{"formula": "Li2KAs(101) slab", "sg": "Pmmn", "xc": "DFT (r2SCAN)", "surface energy [J/m2]": 0.43}
{"formula": "LiNbO2", "sg": "P63/mmc", "xc": "DFT (r2SCAN)", "volume [Å³/atom]": 9.5, "measured": "volume 9.66 Å³/atom (diffraction)"}
{"formula": "Ni3Ti7(10-10) slab", "sg": "P63mc", "case": "nonmagnetic calculation", "xc": "DFT (r2SCAN)", "work function [eV]": 3.90}
{"formula": "KGeON", "sg": "Pca21", "xc": "DFT (r2SCAN)", "electronic permittivity by r2SCAN": 3.36}
{"formula": "Co2HfSi2", "sg": "I4/mmm", "xc": "DFT (r2SCAN)", "shear modulus [GPa]": 123, "Young's modulus [GPa]": 309}
{"formula": "ThLaH4", "sg": "P4/mmm", "xc": "DFT (r2SCAN)", "net moment [μB/atom]": 0.00}
{"formula": "MgKP", "sg": "P4/nmm", "xc": "DFT (r2SCAN)", "shear modulus [GPa]": 22, "Young's modulus [GPa]": 54}
{"formula": "P2Br4(111) slab", "sg": "P-1", "xc": "r2SCAN+D4", "surface energy [J/m2]": 0.10}
{"formula": "Tl4SiS4", "sg": "Cc", "xc": "HISS", "calculated band gap by HISS [eV]": 2.73, "calculated excess of the least direct gap over the band gap by HISS [eV]": 0.31, "measured": "Tl4SiS4 (phase not stated): band gap 2.2 eV"}
{"formula": "Pb4LiCs3", "sg": "Cmcm", "xc": "DFT (r2SCAN)", "calculated band gap [eV]": 0.62}
{"formula": "K2NiF4-type VSr2O4", "case": "transition: Néel", "xc": "HSE06 fit to orders", "mean-field Néel temperature by the fit to orders in HSE06 [K]": 191, "Curie-Weiss temperature by the fit to orders in HSE06 [K]": -233, "magnon bandwidth by the fit to orders in HSE06 [meV]": 97, "magnon speed by the fit to orders in HSE06 [km/s]": 40.1, "measured": "Curie-Weiss temperature 47 K (tetragonal, polycrystal, Curie-Weiss fit above 100 K, SQUID magnetometry)"}
{"formula": "Al4Fe5", "sg": "I4/mmm", "xc": "DFT (r2SCAN)", "shear modulus [GPa]": 61, "Young's modulus [GPa]": 159}
{"formula": "Sc4Ba3O9", "sg": "R-3m", "xc": "r2SCAN+rVV10", "density [g/cm³]": 5.36, "energy above competing phases [meV/atom]": -20, "cohesive energy [eV/atom]": 6.67}
{"formula": "CaAg2Te2", "sg": "P-3m1", "xc": "r2SCAN+rVV10", "remark": "the crystal is unstable", "energy given off on taking up O2 [eV per molecule]": 5.65}
{"formula": "CaSr4Cl10", "sg": "Immm", "xc": "DFT (r2SCAN)", "volume [Å³/atom]": 27.8}
{"formula": "Ca3PCl3 perovskite", "xc": "r2SCAN+rVV10", "bulk modulus [GPa]": 46}